First-principles data

Q: What does PET-OMat, Reuss's bound at 300 K, on a structure that the potential relaxed and DFT didn't give for La3S4 (I-43d)?
A: The bulk modulus K is 70 GPa.
Experiment gives it a bulk modulus of 74 GPa.

Task: estimate the BEEF-vdW result for cubic CaF2 (Fm-3m, no. 225).
Answer: bulk modulus K 69 GPa
In experiments on it, the bulk modulus is 83 GPa (fluorite).

Task: estimate the LDA result for half-Heusler ZrNiSn (F-43m).
Answer: bulk modulus K 145 GPa

Q: What does optB86b-vdW give for hexagonal YbAgGe (P-62m, no. 189)?
A: The bulk modulus K is 75 GPa.

Q: What does LDA give for monazite LaPO4?
A: The bulk modulus K is 127 GPa.
In experiments on it, the bulk modulus is 117 GPa (polycrystal).

Q: What does optB86b-vdW give for orthorhombic KCN (Pmmn, no. 59)?
A: The bulk modulus K is 18 GPa.
When KCN (cubic, Fm-3m) is measured, the bulk modulus is 14.3 GPa (single crystal, 298 K, derived from single-crystal elastic constants).

Task: estimate the rVV10 result for chalcopyrite ZnGeAs2.
Answer: bulk modulus K 57 GPa

Q: What does r²SCAN, Reuss's bound at 300 K give for Cr2GeC MAX phase (P6_3/mmc, no. 194)?
A: The bulk modulus K is 112 GPa.
In the lab, it shows a bulk modulus of 169 GPa (powder, synchrotron XRD in a diamond anvil cell to 48 GPa).

Task: estimate the vdW-DF3-opt2 result for gamma-Ni2SiO4.
Answer: bulk modulus K 213 GPa
As measured, it has a bulk modulus of 214 GPa (spinel (γ), 298 K, isothermal, K0' set to 4.0, X-ray diffraction).

Task: estimate the BLYP result for MgO (Fm-3m).
Answer: bulk modulus K 146 GPa
Experimentally, it has a bulk modulus of 163 GPa (periclase, adiabatic).

Q: What does revPBE give for orthorhombic BaMnF4 (Cmc2_1, no. 36)?
A: The bulk modulus K is 47 GPa.

Task: estimate the HSE06+D3 result for permingeatite (Cu3SbSe4).
Answer: bulk modulus K 71 GPa